Q: What does PBEsol give for orthorhombic W3Ta2 (No. 69) (uniaxial strain ∥ [100]: +2%)?
A: The mean atomic volume is 16.5 Å3/atom.

Q: What does CHGNet 0.3.0 (machine-learned potential) give for CuPt-ordered In2AsSb (R3m) (-0.5% biaxial strain in the (10-10) plane)?
A: The elastic strain energy is 0.047 meV per atom and the average in-plane stress (tensile positive) is -0.047 GPa.

In experiments on unstrained FeNi (P4/mmm), the volume is 11.49 Å³/atom (diffraction).
Task: estimate the PET-OMat-S (machine-learned potential) result for monoclinic FeNi (No. 12) (uniaxial strain ∥ [010]: +1.5%).
Answer: mean atomic volume 11.3 Å3/atom

Experiment gives unstrained ZnGeP2 (chalcopyrite, I-42d) a hole mass of 0.5 m_e.
Task: estimate the PBE result for chalcopyrite ZnGeP2 (No. 122) (ε_biax = -3% in the (001) plane).
Answer: hole effective mass (harmonic mean over directions) 0.186 m0, elastic strain energy 15.61 meV per atom and average in-plane stress (tensile positive) -4.157 GPa

Q: What does PBEsol give for tetragonal In4NPAs2 (No. 111)?
A: The heat of formation is -0.04 eV atom⁻¹.

In the lab, unstrained Al2O3 (R-3c) shows an electronic permittivity of 3.1 (single crystal, 300 K).
Q: What does PBE give for alpha-Al2O3 (No. 167) (ε_biax = -1.2% in the (0001) plane)?
A: The lowest Γ-point phonon frequency excluding acoustic modes (imaginary reported as negative) is 293.5 1/cm and the ⟨ε_∞⟩ is 3.235.

Task: estimate the PBEsol result for CaCdF4 (P4/mmm) (remark: without LO-TO splitting).
Answer: highest phonon wavenumber at q = 0 (without LO–TO splitting) 389 1/cm

Task: estimate the PBEsol result for rhombohedral LiMg (No. 166) (in the MgAg lattice).
Answer: density of states within about 0.2 eV of the Fermi energy 0.383 states/eV per atom and average Fermi velocity 8.651 10⁵ m/s